According to r²SCAN+U, tin tungsten oxide (Sn8W8O33) in P1, #1 has a modulus of rigidity of 43 GPa and a Young's modulus of 109 GPa.
At the r2SCAN meta-GGA level, AuCd-type PtMo shows a theoretical density of 15.97 g/cm³, an energy relative to competing phases of -58 meV atom⁻¹, a crystal binding energy relative to isolated atoms of 5.98 eV per atom and a total DOS at the Fermi energy of 0.69 per eV per atom. Experimentally, PtMo (phase not stated) has a density of 15.7 g/cm³ (approximate).
According to r2SCAN meta-GGA, the (001) surface of SnTe3 in P4/nmm has an electron work function of 5.1 eV.
At the r2SCAN meta-GGA level, potassium niobium fluoride (K2NbF7) in P2_1/c, #14 shows a volume per atom of 16 Å3/atom. Experiment gives it a volume of 15.75 Å³/atom (diffraction).
According to r²SCAN+rVV10, Ca3Li4Si2N6 in C2/m, #12 (anion: N) has a ΔE_rxn for hydrolytic decomposition yielding NH3 of -2.79 eV per H₂O.
According to r2SCAN meta-GGA, the (100) facet of copper phosphide (CuP) in Pbca, #61 has a surface formation energy of 0.6 J m⁻².
According to r²SCAN+rVV10, calcium magnesium telluride (CaMgTe2) in I-42d, #122 has a volume per atom of 38 Å3/atom.
According to r2SCAN meta-GGA, Ta8C7 in Fm-3m has an energy relative to competing phases of 32 meV atom⁻¹ and a total DOS at the Fermi energy of 0.34 per eV per atom.
According to r2SCAN meta-GGA, Zr3Ni6Be2 in Im-3m has a theoretical density of 7.42 g/cm³, an energy relative to competing phases of 7 meV atom⁻¹, a crystal binding energy relative to isolated atoms of 5.22 eV per atom and a total DOS at the Fermi energy of 0.60 per eV per atom.
According to HSE06+D3, MnGeSb2 in I-42d, #122 has a theoretical E_g of 1.1 eV.
According to r2SCAN meta-GGA, SrNi4B in Pnma has a volume per atom of 13 Å3/atom.
According to r2SCAN meta-GGA, the (100) surface of half-Heusler LiGaSn in F-43m has a surface formation energy of 0.8 J m⁻².
At the r2SCAN meta-GGA level, AcRh2Ge in Cmcm (no spin) shows an enthalpy of formation of -0.7 eV per atom.
According to r2SCAN meta-GGA, lithium copper indium sulfide (LiCuIn2S4) in I-4, #82 has a magnetic moment per atom of 0.0 Bohr magnetons per atom.
At the r2SCAN meta-GGA level, indium titanium nitride (InTi3N2) in P6_3/mmc, #194 shows a magnetic moment per atom of 0.0 Bohr magnetons per atom.
At the r2SCAN meta-GGA level, Mg2GeS4 in Fd-3m, #227 shows a volume per atom of 20 Å3/atom.
At the r2SCAN meta-GGA level, Sc3Mo8N16 in R-3m shows a bulk elastic modulus of 292 GPa.
At the r2SCAN meta-GGA level, the (10-1) surface of Li4TeO5 in P-1 shows a surface formation energy of 0.8 J m⁻².
According to r2SCAN meta-GGA, LaNiGa in Pnma has a theoretical E_g of 0.0 eV.
At the r2SCAN meta-GGA level, a (001)-oriented intermetallic NaCoAl4 surface in Pmma, #51 (non-spin-polarized) shows a surface formation energy of 0.6 J m⁻².
At the r2SCAN meta-GGA level, lanthanum ruthenium silicide (LaRuSi3) in I4mm, #107 shows a modulus of rigidity of 66 GPa and a Young's modulus of 167 GPa.
At the r2SCAN meta-GGA level, intermetallic Ca2Cu2Ga in Immm, #71 shows a modulus of rigidity of 29 GPa and a Young's modulus of 73 GPa.
At the r2SCAN meta-GGA level, a (021)-oriented C49 TiGe2 surface (slab: large) shows a r²SCAN ΔE_ads(F) of -1.22 eV.
According to r2SCAN meta-GGA, strontium titanium oxide (Sr4Ti4O11) in Amm2, #38 has an enthalpy of formation of -3.3 eV per atom.